Simulation summary

Q: What does r2SCAN+rVV10 give for Ba₂Ir₂Zn (R3̄m, #166)?
A: The cell volume per atom is 32.8 Å³ per atom.

Q: What does PBEsol+DMFT give for HfFe₅ (F4̄3m, #216) (ε = +3.6% along [110], all other strain components zero)?
A: The largest long-lived d-shell local moment in the paramagnetic state is 2.574 μ_B and the maximum instantaneous local moment of a d shell is 2.793 μ_B.

Task: estimate the hybrid DFT (HSE06) result for alpha-GeTe (R3m, #160) (under biaxial strain of +0.5% in the (0001) plane).
Answer: theoretical minimum direct band gap 1.075 eV

Task: estimate the DFT (PBEsol) result for ZrNb3C2P2 (P3m1).
Answer: density of states within about 0.2 eV of the Fermi energy 0.247 states/eV per atom, Hill-averaged shear modulus GH 147.2 GPa, VRH Young's modulus 363.3 GPa, elastic modulus C11 374.5 GPa, elastic modulus C12 121.5 GPa and elastic modulus C13 165.3 GPa

Q: What does r2SCAN+rVV10 give for LiNiH₃ (Pm3̄m, #221)?
A: The cell volume per atom is 6.6 Å³ per atom.

Task: estimate the hybrid DFT (HSE06) result for alpha-cristobalite SiO2 (P41212) (+0.5% biaxial strain in the (001) plane).
Answer: cell volume per atom 15.4 Å³ per atom
Experimentally, unstrained SiO2 (P41212) has a volume of 14.35 Å³/atom (diffraction).

Task: estimate the DFT (PBEsol) result for Cd₃Zn₂STe₄ (Cm, #8) (under biaxial strain of -2.4% in the (010) plane).
Answer: lowest ω_opt(Γ) (< 0 if imaginary) 29.55 1/cm

Task: estimate the SevenNet-l3i5 (machine-learned potential) result for Zr2CO (P4mm).
Answer: formation enthalpy -1.65 eV/atom

Task: estimate the Stillinger-Weber (force field) result for CdHgZn₂Se₄ (Cm, #8) (+2% strain applied along the [100] axis).
Answer: cell volume per atom 25.4 Å³ per atom

Task: estimate the DFT (r2SCAN) result for RuPt3 (Pm-3m) (remark: without LO-TO splitting).
Answer: highest phonon wavenumber at q = 0 (without LO–TO splitting) 193 1/cm

Q: What does DFT (PBEsol) give for Cd₃ZnSeTe₃ (R3m, #160)?
A: The hole effective mass (harmonic mean over directions) is 0.141 m_0, the Hill-averaged shear modulus GH is 15.99 GPa, the VRH Young's modulus is 42.92 GPa, the elastic modulus C11 is 69.69 GPa and the elastic modulus C12 is 33.26 GPa.

Task: estimate the WC result for MgAu₂Zn (P4/mmm, #123) (remark: doubtful: it includes the strain energy of another functional's geometry).
Answer: formation enthalpy -0.41 eV/atom

Task: estimate the PET-MAD-S 1.6 (machine-learned potential) result for Ba₂Cd₂Au₄ZnHg (C222, #21).
Answer: Hill-averaged shear modulus GH 16.15 GPa, VRH Young's modulus 44.36 GPa, ν_VRH 0.373, polycrystalline P-wave velocity 2.791 km/s, polycrystalline transverse sound velocity 1.256 km/s and Debye temperature derived from elastic moduli 143.9 K

Q: What does PET-OMAD-S (machine-learned potential) give for Ba₄PbTeSe₄ (I4/m, #87)?
A: The elastic modulus C44 is 12.16 GPa, the ν_VRH is 0.280, the polycrystalline P-wave velocity is 3.365 km/s, the polycrystalline transverse sound velocity is 1.861 km/s and the Debye temperature derived from elastic moduli is 188.3 K.

Q: What does DFT (r2SCAN) give for Ru₂AgCu₅ (P4/mmm, #123)?
A: The density of states within about 0.2 eV of the Fermi energy is 0.492 states/eV per atom.

Task: estimate the WC result for Zn4Si (Cmmm).
Answer: density of states within about 0.2 eV of the Fermi energy 0.304 states/eV per atom